Simulation summary

formula, space group, experimental value, method, result
Fe5ErP3, Pnma, -, r²SCAN, volume 13.1 Å^3/atom
Ba3PN, Pmc21, -, r2SCAN+rVV10, dE_g/dP -172 meV/GPa; calculated dE_g/d ln V 4.57 eV; bulk modulus 26.6 GPa
silver indium telluride, I-42d, band gap 1.04 eV, r2SCAN+SOC, Eg (r2SCAN+SOC) 0.40 eV
Tb4N2Se3, C2/m, -, r²SCAN, elastic constant C11 130 GPa; elastic constant C12 59.3 GPa; elastic constant C13 42.4 GPa; elastic constant C22 158 GPa; elastic constant C23 39.6 GPa; elastic constant C33 126 GPa